Computed values

Q: What does PBEsol give for ordered Si0.5Ge0.5 in R3m, no. 160 (+2.4% biaxial strain in the (0001) plane)?
A: The volume is 22.3 Å³ per atom.

Task: estimate the PET-MAD-S 1.6 (machine-learned potential) result for La4O3S3 in P2/m (at 6 GPa).
Answer: volume 20.2 Å³ per atom

Task: estimate the PBEsol result for Ta2O5 in Pmmn (-1% biaxial strain in the (100) plane).
Answer: volume 13.6 Å³ per atom
Measurements on unstrained Ta2O5 (Pmmm) find a volume of 12.73 Å³/atom (diffraction).

Task: estimate the PBEsol+D3(BJ) result for AlN (-0.8% biaxial strain in the (0001) plane).
Answer: volume 10.2 Å³ per atom
In the lab, unstrained AlN (P63mc) shows a volume of 10.43 Å³/atom (diffraction).

Task: estimate the PBE result for beta-Y2Si2O7 in C2/m, no. 12 (+1% uniaxial strain along [001]).
Answer: volume 13.4 Å³ per atom
When unstrained Y2Si2O7 (C2/m) is measured, the volume is 12.91 Å³/atom (100 K, diffraction).

Q: What does GFN1-xTB (tight binding) give for TiO2 in P3_221, no. 154?
A: The volume is 17.0 Å³ per atom.
In experiments on TiO2 (P42/mnm), the volume is 10.41 Å³/atom (diffraction).

Q: What does PET-OMat-S (machine-learned potential) give for Ru2Co2Cu3Al7 in P4mm, no. 99?
A: The volume is 12.9 Å³ per atom.

Task: estimate the PET-OMAD-S (machine-learned potential) result for ordered Al0.25Ga0.75N in Cc, no. 9.
Answer: volume 11.2 Å³ per atom

Q: What does PBE give for NiCu3 in Pm-3m?
A: The volume is 11.7 Å³ per atom.

Q: What does PET-OMat-S (machine-learned potential) give for MgAl in R-3m (-1% uniaxial strain along [1-100])?
A: The volume is 19.3 Å³ per atom.

Task: estimate the PBE result for SnBi2Te4 in F222.
Answer: volume 36.1 Å³ per atom

Q: What does r2SCAN give for Cu3Au-type ScPt3?
A: The volume is 15.8 Å³ per atom.
In experiments on it, the volume is 15.50 Å³/atom (diffraction).

Q: What does PBE+rVV10L give for SnPb3Ge4 in P-43m, no. 215?
A: The volume is 32.2 Å³ per atom.

Task: estimate the PBE+D3(BJ) result for PtS2 in P-3m1.
Answer: volume 17.3 Å³ per atom
Experiment gives PtS2 (P-3m1) a volume of 18.26 Å³/atom (diffraction).

Task: estimate the PET-MAD-S 1.6 (machine-learned potential) result for pre-perovskite PbTiO3 in I4/m, no. 87 (+1.5% biaxial strain in the (001) plane).
Answer: volume 15.0 Å³ per atom
As measured, unstrained PbTiO3 (I4/m) has a volume of 14.65 Å³/atom (293 K, diffraction).

Task: estimate the LDA result for BeCd4Zn3O8 in Pm, no. 6.
Answer: volume 12.5 Å³ per atom

Q: What does rigid-ion Morse (force field) give for Zr3GeO8 in I-42m, no. 121 (-0.5% uniaxial strain along [100])?
A: The volume is 11.4 Å³ per atom.
In the lab, unstrained Zr3GeO8 (I-42m) shows a volume of 10.91 Å³/atom (diffraction).

Q: What does PBE give for KAg3Se2 in C2/m, no. 12?
A: The volume is 24.9 Å³ per atom.
In experiments on it, the volume is 23.98 Å³/atom (diffraction).

Task: estimate the PET-OMat-S (machine-learned potential) result for MgNiTi2O6 in R3, no. 146.
Answer: volume 10.5 Å³ per atom

Task: estimate the PBE result for CuInGeS4 in I-4, no. 82 (-1.2% biaxial strain in the (001) plane).
Answer: volume 22.9 Å³ per atom

Q: What does PBEsol give for MgCl2 in Pnnm?
A: The volume is 21.3 Å³ per atom.
Measurements on MgCl2 (P-3m1) find a volume of 22.68 Å³/atom (diffraction).

Q: What does CHGNet 0.3.0 (machine-learned potential) give for B2 ErZn in Pm-3m?
A: The volume is 22.1 Å³ per atom.

Q: What does RPBE give for TiNbN2 in P4/mmm, no. 123?
A: The volume is 10.5 Å³ per atom.

Q: What does PBEsol give for ordered Hf0.5Ti0.5O2 in Pmn2_1, no. 31?
A: The volume is 18.5 Å³ per atom.